Computed values

According to LDA, La2SeSHF (space group P3m1) (1 + 1 superlattice) has a hole effective mass (harmonic mean over directions) of 1.168 m₀.

According to PBEsol, BSiPN4 (space group No. 146) has a hole effective mass (harmonic mean over directions) of 1.145 m₀, a G_VRH of 87.01 GPa, a polycrystalline Young's modulus (Hill) of 229.8 GPa, an elastic modulus C11 of 444.4 GPa and an elastic modulus C12 of 121.0 GPa.

According to PET-MAD-S 1.6 (machine-learned potential), FrCsAt2 (space group No. 123) has an atomic volume of 58.6 Å3/atom.

According to r2SCAN, ordered In0.5Al0.5P (space group No. 115) (at 0.5 GPa) has a lowest zone-center optical phonon frequency (negative if imaginary) of 63.33 cm^-1.

According to MACE-MPA-0 (machine-learned potential), Li3VS3Se (space group R3m) has a compression modulus of 12 GPa.

According to r2SCAN, ordered MgCd1.5Zn0.5Sc (space group No. 115) has a ΔEf of -0.29 eV atom⁻¹.

At the r2SCAN level, SrMgCu2 (space group R-3m) shows a ΔEf of -0.05 eV atom⁻¹.

According to PBEsol, ordered Mg0.25Cd0.25Hg0.5Se (space group No. 6) has a compression modulus of 50 GPa.

According to HISS, Ni2AlGe (space group No. 123) has a near-Fermi-level density of states (DOS, window half-width ≈ 0.4 eV) of 0.191 states/eV per atom and a max. Γ phonon freq. (computed cell) of 329.9 cm^-1.

At the PBEsol level, Ba2Sr2Ti2Te7Se (space group P1) (at 2 GPa) shows an atomic volume of 32.0 Å3/atom.

According to PBEsol+SOC, MnReRh4Al6 (space group I4/mmm) has a near-Fermi-level density of states (DOS, window half-width ≈ 0.4 eV) of 0.400 states/eV per atom, a maximum local spin moment of 2.684 μB and a largest single-atom μ_orb (magnitude) of 0.112 μB.

According to GW (G0W0@r2SCAN), ordered Cd0.25Zn0.75Se (space group No. 160) (+1.2% isotropic strain within the (11-20) plane) has a theoretical band-gap energy of 1.86 eV. Measurements on Cd0.25Zn0.75Se (alloy, F-43m) find a band gap of 2.46 eV (film, 15 K, photoluminescence).

At the PET-OMat-S (machine-learned potential) level, Cd3Mg2SeTe4 (space group R3m) shows a compression modulus of 36 GPa.

According to vdW-DF, NiAl2 (space group No. 225) has a lowest zone-center optical phonon frequency (negative if imaginary) of 250.1 cm^-1.

At the HSE06 level, Ca6Al2N (space group No. 12) shows a theoretical band-gap energy of 0.00 eV.

According to optB86b-vdW, ScAuAg (space group No. 123) has a near-Fermi-level density of states (DOS, window half-width ≈ 0.4 eV) of 0.386 states/eV per atom.